Crystal, Space group, Case, Theory, Remark, Result, experimental value
In₇GaP₄As₄, "Pmm2, orthorhombic", "neutral native phosphorus interstitial, periodic cell with 32 atoms", PBE0, -, calculated largest gap near EF 1.458 eV; calculated E_gap (HOMO-LUMO) 1.458 eV; net spin magnetic moment per cell 1 Bohr magnetons; maximum local spin moment 0.162 Bohr magnetons, -
InGa₃TeSe₃, "P1, triclinic", "neutral gallium vacancy (site 5 of 6), periodic cell with 32 atoms", optPBE-vdW, -, calculated largest gap near EF 0.624 eV; calculated E_gap (HOMO-LUMO) 0.000 eV, -
AgGaSe₂O₈, "C2/m, monoclinic", "neutral silver-on-gallium antisite defect, periodic cell with 48 atoms", RS-DDH, -, calculated largest gap near EF 1.877 eV; net spin magnetic moment per cell 2 Bohr magnetons; maximum local spin moment 0.766 Bohr magnetons, -
PbCd₅S₆, "Pm, monoclinic", "neutral cadmium vacancy (site 3 of 5), periodic cell with 24 atoms", PBEsol, -, calculated largest gap near EF 0.867 eV; calculated E_gap (HOMO-LUMO) 0.000 eV, -
CsRbS2, Imm2, "Se substituting for S, 6.25% Se", HLE16, -, calculated largest gap near EF 2.505 eV; calculated E_gap (HOMO-LUMO) 2.505 eV, -
Ga₃Al₄As₇, "Imm2, orthorhombic", "neutral aluminum vacancy (site 2 of 2), periodic cell with 28 atoms", HSE12, "doubtful: a hybrid seldom loses a moment, so this one has probably kept a false state from its start", calculated largest gap near EF 1.392 eV; calculated E_gap (HOMO-LUMO) 0.000 eV; net spin magnetic moment per cell 0.000 Bohr magnetons; maximum local spin moment 0.039 Bohr magnetons, -
wolframite-type magnesium molybdate, -, "phosphorus at the oxygen position (next to 1 Mg and 2 Mo), doped with 12.5% phosphorus", HSE06, doubtful, calculated largest gap near EF 1.147 eV, "undoped MgMoO4 (C2/m): band gap 4.97 eV (single crystal, optical absorption edge)"
SrZnF₄, "C2/c, monoclinic", "lutetium at the strontium position, 1-in-4 replacement", RS-DDH, "doubtful: the run may have ended in a false, metastable or unconverged electronic or spin state", calculated largest gap near EF 6.736 eV; calculated E_gap (HOMO-LUMO) 0.000 eV; net spin magnetic moment per cell 0.500 Bohr magnetons; maximum local spin moment 0.208 Bohr magnetons, -
La₂Hf₃O₉, "I23, cubic", "neutral hafnium vacancy, periodic cell with 28 atoms", sX-LDA, doubtful, calculated largest gap near EF 1.560 eV, -
Cu2CdSiSe4, Pmn21, "Bi substituting for Cd, 1 in 4", PBEsol+D3(BJ), doubtful, calculated largest gap near EF 0.408 eV, -
PtN2O2, R-3m, "Ag substituting for Pt, 1 in 7", optB88-vdW, "doubtful: the moment doesn't fit the electron count, so bands are partly filled on this k-mesh", calculated largest gap near EF 0.959 eV; calculated E_gap (HOMO-LUMO) 0.000 eV, -
Pb₄Sn₂S₅Se, "Pm, monoclinic", "arsenic at the sulfur position (site 1 of 5), 1-in-20 replacement", HSE06, -, calculated largest gap near EF 0.347 eV; calculated E_gap (HOMO-LUMO) 0.000 eV, -
tetragonal yttrium oxychloride, "P4/nmm, tetragonal", -, r2SCAN+rVV10, -, calculated largest gap near EF 5.559 eV; calculated E_gap (HOMO-LUMO) 5.559 eV, -
Ba2WO3F4, Cc, "P substituting for O (site 2 of 3), 1 in 12", r2SCANh, -, calculated largest gap near EF 1.588 eV; calculated E_gap (HOMO-LUMO) 1.588 eV; net spin magnetic moment per cell 1 Bohr magnetons; maximum local spin moment 0.471 Bohr magnetons, -
AlB₅N₆, "P3m1, trigonal", "silicon at the boron position (site 3 of 5), doped with 20% silicon", TPSS, -, calculated largest gap near EF 1.543 eV; calculated E_gap (HOMO-LUMO) 0.000 eV, -
NiRhF₆, "P312, trigonal", "neutral native fluorine interstitial, periodic cell with 24 atoms", HSE12s, doubtful, calculated largest gap near EF 2.631 eV, -
Sr₂MnTe₂F₂, "P4̄m2, tetragonal", "neutral strontium-on-manganese antisite defect, periodic cell with 28 atoms", r2SCAN+rVV10, -, calculated largest gap near EF 1.955 eV; calculated E_gap (HOMO-LUMO) 1.955 eV, -
BiSeO3Cl, P212121, "Te substituting for Se, 1 in 4", HSE06, -, calculated largest gap near EF 4.553 eV; calculated E_gap (HOMO-LUMO) 4.553 eV, -
ScInAl₂N₄, "Pmm2, orthorhombic", -, HSE06, -, calculated largest gap near EF 2.897 eV; calculated E_gap (HOMO-LUMO) 2.897 eV, -
Sc₂PbHfO₆, "R3, rhombohedral", -, HSE06, -, calculated largest gap near EF 4.301 eV; calculated E_gap (HOMO-LUMO) 4.301 eV, -
Ba2F2BrI, P4mm, -, MS1, -, calculated largest gap near EF 5.029 eV; calculated E_gap (HOMO-LUMO) 5.029 eV, -
YSc₄GaN₆, "P2/m, monoclinic", -, revTPSS, -, calculated largest gap near EF 0.292 eV; calculated E_gap (HOMO-LUMO) 0.292 eV, -
Ag₃Ga₂AlSe₆, "I4̄, tetragonal", -, HSE06, -, calculated largest gap near EF 1.672 eV; calculated E_gap (HOMO-LUMO) 1.672 eV, -
scheelite zirconium germanate, -, "lithium at the germanium position, 1-in-10 replacement", HSE06, -, calculated largest gap near EF 3.617 eV; calculated E_gap (HOMO-LUMO) 0.468 eV; net spin magnetic moment per cell 3 Bohr magnetons; maximum local spin moment 0.585 Bohr magnetons, -